{"compound": "V3Tc2F15", "space_group": "Cc", "method": "r2SCAN+U", "atomic volume [Å3/atom]": 13}
{"compound": "barium vanadium sulfide (BaVS3)", "space_group": "Fdd2", "method": "r²SCAN", "atomic volume [Å3/atom]": 23, "expt.": "BaVS3 (P63/mmc): volume 22.06 Å³/atom (diffraction)"}
{"compound": "AcCdInO4", "space_group": "Pnma", "method": "r²SCAN", "atomic volume [Å3/atom]": 17}
{"compound": "phosphorus oxyfluoride (POF3)", "space_group": "Pnma", "method": "r2SCAN+D4", "atomic volume [Å3/atom]": 16}
{"compound": "CaLa8Mn7O24", "space_group": "P-1", "method": "r2SCAN+U", "atomic volume [Å3/atom]": 12}
{"compound": "Y12Ni7", "space_group": "Im-3", "method": "r²SCAN", "atomic volume [Å3/atom]": 23}
{"compound": "NiFeOF3", "space_group": "Amm2", "method": "GGA-PBE", "atomic volume [Å3/atom]": 11}
{"compound": "Lu2ZnO4", "space_group": "Fd-3m", "method": "HSE", "atomic volume [Å3/atom]": 14}
{"compound": "Cs2AgFeCl6", "space_group": "Fm-3m", "method": "HSE", "atomic volume [Å3/atom]": 28}
{"compound": "NaTi2VO6", "space_group": "Cmcm", "method": "r2SCAN+rVV10", "atomic volume [Å3/atom]": 12}
{"compound": "Mg2Ag3", "space_group": "P2/m", "method": "r²SCAN", "atomic volume [Å3/atom]": 18}
{"compound": "C14 Ti2Ni3Si", "method": "r²SCAN", "atomic volume [Å3/atom]": 12}
{"compound": "Bi2AlI5", "space_group": "P21/m", "method": "r2SCAN+D4", "atomic volume [Å3/atom]": 44}
{"compound": "Ag5AsSe4I2", "space_group": "Amm2", "method": "r2SCAN+rVV10", "atomic volume [Å3/atom]": 26}
{"compound": "yttrium monophosphide (YP)", "space_group": "F-43m", "method": "HSE", "atomic volume [Å3/atom]": 31, "expt.": "YP (Fm-3m): volume 22.69 Å³/atom (diffraction)"}
{"compound": "orthorhombic perovskite SRO", "method": "r²SCAN", "atomic volume [Å3/atom]": 12, "expt.": "volume 12.08 Å³/atom (diffraction)"}
{"compound": "YCrB4", "space_group": "Pbam", "method": "r²SCAN", "atomic volume [Å3/atom]": 10, "expt.": "volume 9.87 Å³/atom (diffraction)"}
{"compound": "CaScO2Cl", "space_group": "C2/m", "method": "HSE", "atomic volume [Å3/atom]": 18}
{"compound": "Ni5PdSbTe2", "space_group": "I4mm", "method": "r²SCAN", "atomic volume [Å3/atom]": 16}
{"compound": "face-centered cubic platinum", "method": "r²SCAN", "atomic volume [Å3/atom]": 15, "expt.": "volume 15.09 Å³/atom (diffraction)"}
{"compound": "KBaPdAs", "space_group": "Pnma", "method": "r²SCAN", "atomic volume [Å3/atom]": 28}
{"compound": "SrPtSbF", "space_group": "P4/nmm", "method": "r²SCAN", "atomic volume [Å3/atom]": 21}
{"compound": "NiPdAs", "space_group": "P-62m", "method": "r2SCAN+rVV10", "atomic volume [Å3/atom]": 14}
{"compound": "nepheline (NaAlSiO4)", "space_group": "P63", "method": "r²SCAN", "atomic volume [Å3/atom]": 13, "expt.": "volume 13.09 Å³/atom (diffraction)"}